First-principles data

C16H8F6O6S2 [P-1] / PET-OMAD-S+D3(BJ) (machine-learned potential) / mean atomic volume: 11.3 Å³ per atom; vs experiment: volume 11.34 Å³/atom (100 K, diffraction)
AgAuGeO2 [C2/c] / SevenNet-0 (machine-learned potential) (remark: doubtful: it relaxed to a cell whose proportions differ from the given one's by over 8%) / mean atomic volume: 16.6 Å³ per atom
As2 Ga5 P2 Sb1 [C2] / GFN1-xTB (tight binding) / mean atomic volume: 24.2 Å³ per atom
Al2 B2 N1 P3 [P3m1] / GGA-PBEsol / mean atomic volume: 13.3 Å³ per atom